Q: What does SevenNet-0 (machine-learned potential) give for NaMgPt₄ [P6̄]?
A: The K0 is 137 GPa.

Experimentally, MgO (periclase, Fm-3m) has a bulk modulus of 162.2 GPa (adiabatic, ultrasonic).
Q: What does DFT-PBEsol give for wurtzite MgO?
A: The K0 is 114 GPa.

Q: What does rVV10 give for BaAlSiH [P3m1]?
A: The K0 is 50 GPa.

Q: What does DFT-PBEsol give for B2 RhAl [Pm-3m]?
A: The K0 is 209 GPa.

Q: What does PET-OMat-S (machine-learned potential) give for HgGaAl₄Se₈ [F4̄3m]?
A: The K0 is 57 GPa.

Task: estimate the PET-OMat-S (machine-learned potential) result for ordered Hf₀.₁₂₅Zr₀.₈₇₅N [I4/mmm].
Answer: K0 240 GPa

Q: What does SevenNet-l3i5 (machine-learned potential) give for RuNiAl4 [R-3m]?
A: The K0 is 96 GPa.

In experiments on unstrained GeO2 (amorphous), the bulk modulus is 23.9 GPa.
Task: estimate the DFT (LDA) result for pyrite-type GeO₂ (constrained to the RuO₂ lattice).
Answer: K0 196 GPa

Task: estimate the r2SCAN+rVV10 result for WMoS₂Te₂ [P6̄m2].
Answer: K0 50 GPa

Experiment gives PbS (Fm-3m) a bulk modulus of 62 GPa (298 K, adiabatic).
Task: estimate the revTPSS result for galena (PbS).
Answer: K0 59 GPa

Q: What does MACE-MPA-0 (machine-learned potential) give for RuSi [P2₁3] (constrained to the CoSi lattice)?
A: The K0 is 468 GPa.

Task: estimate the PET-OMAD-S (machine-learned potential) result for Pd₅Hg [P3m1].
Answer: K0 173 GPa

Task: estimate the MACE-MPA-0 (machine-learned potential) result for TiWRuAl₂ [I4mm].
Answer: K0 199 GPa

Task: estimate the EAM (force field) result for FePtNi₂ [P3̄m1].
Answer: K0 172 GPa

Task: estimate the PET-OMat-S (machine-learned potential) result for HfIr₂NiSi₄ [Pm].
Answer: K0 165 GPa

Task: estimate the PBEsol+D3 result for MgGa₂GeN₄ [Pmm2].
Answer: K0 160 GPa

Q: What does PET-OMat-S (machine-learned potential) give for Ga₃Al₃As₅P [P3m1]?
A: The K0 is 65 GPa.

In the lab, Mg2Pb (Fm-3m) shows a bulk modulus of 38.6 GPa.
Task: estimate the AM05 result for Mg2Pb [Fm-3m].
Answer: K0 41 GPa

Q: What does DFT-PBEsol give for Ta₂HfC₃ [I4/mmm]?
A: The K0 is 315 GPa.

In the lab, ScN (Fm-3m) shows a bulk modulus of 221 GPa (powder, synchrotron XRD in a diamond anvil cell to 53.9 GPa).
Task: estimate the DFT-PBE result for rocksalt ScN.
Answer: K0 199 GPa

Q: What does DFT-PBEsol give for SrB₆ [Pm3̄m]?
A: The K0 is 152 GPa.

Experimentally, WN (P-6m2) has a bulk modulus of 383 GPa.
Task: estimate the DFT-PBE result for WN [P6₃mc].
Answer: K0 300 GPa

Q: What does MACE-MPA-0 (machine-learned potential) give for SrIn2SbP [P63mc] (on the lattice of CaIn2SbP)?
A: The K0 is 51 GPa.

Q: What does SevenNet-0 (machine-learned potential) give for Ba₂ZrPbO₆ [P4/mmm]?
A: The K0 is 120 GPa.